{"compound": "Nb2BAs", "space_group": "P63/mmc", "method": "r2SCAN", "bulk resistivity at room temperature [micro-ohm cm]": 32.0}
{"compound": "cubic LiMgPtIn", "space_group": "F-43m", "method": "r2SCAN", "bulk resistivity at room temperature [micro-ohm cm]": 6.0}
{"compound": "B2 YRh", "space_group": "Pm-3m", "method": "PBEsol", "bulk resistivity at room temperature [micro-ohm cm]": 7.1}
{"compound": "rhombohedral Sr2GeC3H2", "space_group": "R-3m", "method": "r2SCAN", "bulk resistivity at room temperature [micro-ohm cm]": 31.9}
{"compound": "Rh3In2S2", "space_group": "R-3m", "method": "r2SCAN", "bulk resistivity at room temperature [micro-ohm cm]": 58.4}
{"compound": "NaCl-type yttrium bismuthide", "method": "r2SCAN", "bulk resistivity at room temperature [micro-ohm cm]": 26.6, "experiment": "resistivity = 20 μΩ cm (single crystal, 300 K, four-probe)"}
{"compound": "monoclinic lanthanum nickel carbide", "space_group": "Cc", "method": "r2SCAN", "bulk resistivity at room temperature [micro-ohm cm]": 111.4}
{"compound": "tetragonal ScNbH4", "space_group": "P4/mmm", "method": "PBEsol", "bulk resistivity at room temperature [micro-ohm cm]": 21.5}